Within DFT-HSE06, AgCd2InSe2S2 (Fmm2) is found to have a calculated energy gap of 1.47 eV.
Within DD-r2SCANH+SOC, wolframite-type GaTaO4 (P2/c) is found to have a calculated energy gap of 6.02 eV. Experiment gives it a band gap of 4.61 eV (powder, diffuse reflectance).
Zr6ScGa2P3 (C2/m) was studied in MACE-MPA-0 (machine-learned potential), where its ΔE_f equals -0.79 eV per atom.
orthorhombic S (elemental sulfur) (C222₁, #20) ((001) biaxial strain, ε = +0.75%) was studied in PET-OMAD-S+D3(BJ) (machine-learned potential), where its V/N equals 21.6 Å³/atom. In the lab, unstrained S (Fddd) shows a volume of 26.15 Å³/atom (293 K, diffraction).
γ-magnesium orthogermanate was studied in PET-MAD-S 1.6 (machine-learned potential), where its Tr(κ_L)/3 at room temperature equals 32.04 W/(m K) and its average κ_L at room temperature (isotopically pure) equals 33.47 W/(m K).
monoclinic BiGa₂Sb₅Sn₂Zn₂ (C2, #5) was studied in PET-OMat-S (machine-learned potential), where its V/N equals 32.5 Å³/atom.
rhombohedral Cd₅Mg₃S₈ (R3m, #160) was studied in vdW-DF-cx, where its calculated energy gap equals 1.69 eV.
tetragonal CaGe₂MgP₄ (I4̄, #82) was studied in PET-OMat-S (machine-learned potential) (remark: doubtful: the cell is unstable against strain in DFT), where its bulk modulus K equals 47 GPa.
rhombohedral Mo₂Ta₃ (R3̄m, #166) was studied in DFT-HSE06, where its DOS within ~0.2 eV of E_F equals 0.549 states/eV per atom, its shear modulus (VRH average) equals 85.76 GPa, its Young's modulus (Voigt–Reuss–Hill average) equals 229.5 GPa, its elastic stiffness constant C11 equals 330.1 GPa, its elastic stiffness constant C12 equals 190.4 GPa and its elastic stiffness constant C13 equals 192.7 GPa.
rhombohedral AlOZr₆ (R3̄, #148) was studied in MACE-MPA-0 (machine-learned potential), where its V/N equals 19.6 Å³/atom.
tetragonal Ca₄IrLa₄Ru (I4/mmm, #139) ((001) biaxial strain, ε = +0.5%) was studied in mBEEF, where its DOS within ~0.2 eV of E_F equals 0.782 states/eV per atom.
Within DFT-PBEsol, rhombohedral CuIn₆Ni₂Pd₃ (R3̄, #148) (remark: without LO-TO splitting) is found to have a maximum zone-center phonon frequency (no LO-TO splitting) of 220 1/cm.
Within HSE12, monoclinic Ag₈Au₂InSb (C2/m, #12) (pressurized to 2.5 GPa) is found to have a V/N of 18.1 Å³/atom.
Within DFT (LDA), tetragonal AgAu₂W (P4/mmm, #123) is found to have a DOS within ~0.2 eV of E_F of 0.589 states/eV per atom and an average Fermi velocity of 5.203 10⁵ m/s.
rock salt caesium fluoride (Fm3̄m, #225) ((001) biaxial strain, ε = +2.25%) was studied in GW (G₀W₀@PBE), where its calculated direct band gap equals 8.328 eV.
Within DFT-r2SCAN, Co2N (Pnnm) (+1.8% shear strain between [001] and [100]) is found to have a DOS within ~0.2 eV of E_F of 0.793 states/eV per atom, an E_strained − E_unstrained of 1.074 meV per atom and a τ_shear of 2.135 GPa.